{"formula": "ordered Hf0.5Ti0.5Ru", "sg": "No. 225", "case": "+1.2% equibiaxial strain in (001)", "xc": "DFT-r2SCAN", "lowest Γ-point phonon frequency excluding acoustic modes (imaginary reported as negative) [cm⁻¹]": 171.9}
{"formula": "HfPt3S8", "sg": "No. 164", "case": "-1.5% equibiaxial strain in (0001)", "xc": "r2SCAN+D3(BJ)", "remark": "without LO-TO splitting", "maximum zone-center phonon frequency (no LO-TO splitting) [cm⁻¹]": 352}
{"formula": "Cd3As2O8", "sg": "No. 2", "xc": "MACE-MPA-0 (machine-learned potential)", "cell volume per atom [Å3/atom]": 15.4, "experimental value": "Cd3As2O8 (P21/c): volume = 13.91 Å³/atom (diffraction)"}
{"formula": "In2O3", "sg": "No. 12", "xc": "PET-OMat-S (machine-learned potential)", "lowest Γ-point phonon frequency excluding acoustic modes (imaginary reported as negative) [cm⁻¹]": 51.33}
{"formula": "TaNbCo2Si2", "sg": "No. 115", "case": "+0.75% equibiaxial strain in (001)", "xc": "DFT-r2SCAN", "out-of-plane strain ε_⊥ for the (001) orientation [%]": -0.515}
{"formula": "Hf5ZrO6", "sg": "No. 174", "xc": "DFT-PBEsol", "cell volume per atom [Å3/atom]": 12.3}
{"formula": "SrMgBeN2", "sg": "I4mm", "xc": "LAK", "harmonic average of the effective mass of holes over crystal directions [mₑ]": 0.739}
{"formula": "hcp Ru", "xc": "LDA (VWN)+SOC", "computed energy gap [eV]": 0.00, "experimental value": "band gap = 0 eV (a metal, no gap)"}
{"formula": "InNbO4", "sg": "No. 63", "xc": "DFT (LDA)", "computed direct band gap [eV]": 3.777}
{"formula": "Rb2SnCl6", "sg": "No. 164", "xc": "PET-OMat-S (machine-learned potential)", "remark": "without LO-TO splitting", "maximum zone-center phonon frequency (no LO-TO splitting) [cm⁻¹]": 283, "experimental value": "Rb2SnCl6 (Fm-3m): highest zone-centre phonon = 318 cm⁻¹ (at room temperature, by Raman spectroscopy, on small crystals)"}
{"formula": "FeSeS", "sg": "No. 31", "case": "[010]–[001] shear strain: +2.25%", "xc": "SOGGA", "computed energy gap [eV]": 0.55}
{"formula": "Ru2Ni3Ag", "sg": "No. 123", "xc": "MS1", "formation enthalpy [eV atom⁻¹]": 0.22}